Crystal, Symmetry, Case, Theory, Remark, Result, observed
Cs4KCuO2Te, P4/mmm, -, LAK, -, average volume per atom 37.2 Å^3/atom, -
Mo-Ni-Zn compound MoNi2Zn, P4/mmm, -, rMS-RPBEl, -, DOS within ~0.2 eV of EF 0.684 states/eV per atom; average electron speed at the Fermi level 3.771 10⁵ m/s, -
La2S2HF, Pmmn, -, DFT-PBEsol, -, average volume per atom 18.2 Å^3/atom, -
magnesium platinum fluoride MgPtF6, P-31c, -, DFT-PBEsol, doubtful, conduction-band effective mass 2.25 m₀, -
gallium sulfide GaS, R-3m, -1.2% strain applied along the [11-20] axis, PET-OMAD-S+D3(BJ) (machine-learned potential), -, average volume per atom 20.1 Å^3/atom, unstrained GaS (P63/mmc): volume = 21.57 Å³/atom (diffraction)
BeZn2Te2Se, Cm, -, DFT-PBEsol, -, formation energy per atom -0.43 eV per atom, -
rubidium copper chloride Rb2CuCl3, I4/mmm, -, DFT-PBEsol, -, Debye temperature ΘD from the average sound velocity 157.7 K, -
MgLaIrGe2, I-4m2, +1.2% uniaxial strain along [001], DFT (LDA), -, DOS within ~0.2 eV of EF 0.493 states/eV per atom, -